Simulation summary

compound	symmetry	system	observed	theory	remark	mean atomic volume [Å3/atom]
HfSc2As3	I4/mmm, No. 139	-	-	r²SCAN	-	20
CoSr3N3	Cmcm, No. 63	-	-	MACE-MPA-0 (machine-learned potential)	-	18
Sc2Al	P63/mmc	-	-	r²SCAN	-	21
SrNa4Te2F2	P4/mmm, No. 123	under 4 GPa pressure	-	SevenNet-0+D3(BJ) (machine-learned potential)	-	24
half-Heusler BiNiY	F-43m, No. 216	ε_biax = +1% in the (001) plane	-	optB88-vdW	-	23
ordered ZnS0.5Se0.5	Cm, No. 8	-	-	r²SCAN	-	21
GaInZnSe3Te	P1, No. 1	-1.2% [100] uniaxial strain	-	HSE06	-	28
BeCdSeTe	R3m, No. 160	-	-	r²SCAN	-	26
wurtz-stannite CdCu2SiS4	-	under 2.5 GPa pressure	CdCu2SiS4 (Pmn21) at ambient pressure: volume = 19.24 Å³/atom (diffraction)	HSE06	-	19
Cu2Ag2Ir3	I4mm, No. 107	-	-	PBEsol	-	14
Ni3CuBa2P8	P-4m2, No. 115	-2.4% [110] uniaxial strain	-	PET-MAD-S 1.6 (machine-learned potential)	-	18
C3H3BrN2O3	P21/m, No. 11	-	-	HSE06+D3	-	12
Ru2VCr2N5	R3m	-	-	PBEsol	doubtful	9
NiRh5	Cmmm, No. 65	-	-	r²SCAN+rVV10	-	13
CoMoNb	P3m1, No. 156	-	-	PBEsol	-	14
Heusler AlCo2Ti	Fm-3m, No. 225	+3% [001] uniaxial strain	-	EAM (force field)	-	14
YPt4Ag	F-43m	-	-	PET-OMat-S (machine-learned potential)	-	18
Ti3Se4	C2/m, No. 12	+0.75% [001] uniaxial strain	-	PET-OMat-S (machine-learned potential)	-	20
IrPd2	I4/mmm	at 4 GPa	-	PBEsol	-	14
SnPb3Se4	C2/m, No. 12	-	-	r²SCAN	-	29
Al5Ru3Ti	Imm2, No. 44	under 5 GPa pressure	-	PET-OMat-S (machine-learned potential)	-	16
C6H8O5	P2/c, No. 13	under 3 GPa pressure	C6H8O5 (P2/c) at ambient pressure: volume = 8.54 Å³/atom (203 K, diffraction)	HSE06+D3	-	7
SnGe5Se5Te	P3m1, No. 156	-	-	PET-MAD-S 1.6 (machine-learned potential)	-	25
BiPd5	Cmme, No. 67	+1.5% [100] uniaxial strain	-	PBEsol	-	16
Ag2SiO3	P212121, No. 19	-1.6% [010] uniaxial strain	unstrained Ag2SiO3 (P212121): volume = 13.35 Å³/atom (diffraction)	PBEsol	-	13
Co3Ga	Fm-3m	-	-	PBEsol	-	11
PuOF	P4/nmm, No. 129	-	-	PBEsol+U	-	15
ScLaO3	P3m1, No. 156	-	ScLaO3 (Pnma): volume = 13.31 Å³/atom (diffraction)	PBEsol	-	14
α-MoB2	-	-0.5% [1-100] uniaxial strain	unstrained MoB2 (P6/mmm): volume = 8.27 Å³/atom (diffraction)	HSE06	-	9
Cd3Y	Cmcm, No. 63	under 2 GPa pressure	Cd3Y (Cmcm) at ambient pressure: volume = 23.13 Å³/atom (diffraction)	HISS	-	24
AlGaIn5N7	R3m, No. 160	-	-	PET-OMAD-S (machine-learned potential)	-	12
Pt2Ag	Cmmm	-	-	PBEsol	doubtful: it relaxed to a cell whose proportions differ from the given one's by over 8%	15